Benchmark for Bi2PdO4 (P4/ncc)

Density. Calculations give 9.03 g/cm³ with DFT-PBEsol, 8.81 g/cm³ with r²SCANh, 8.77 g/cm³ with DFT-r2SCAN, 8.68 g/cm³ with DFT-HSE06 and 9.01 g/cm³ with r²SCAN+rVV10. Experiment gives 8.937 g/cm³ (tetragonal, Bi2CuO4 type, X-ray density, X-ray diffraction) and 8.9 g/cm³ (tetragonal, Bi2CuO4 type, X-ray density, X-ray diffraction).

Volume. Calculations give 15.49 Å³/atom with r²SCAN+rVV10, 15.46 Å³/atom with DFT-PBEsol, 15.91 Å³/atom with DFT-r2SCAN, 16.08 Å³/atom with DFT-HSE06 and 15.84 Å³/atom with r²SCANh. Measurements give 15.68 Å³/atom (diffraction).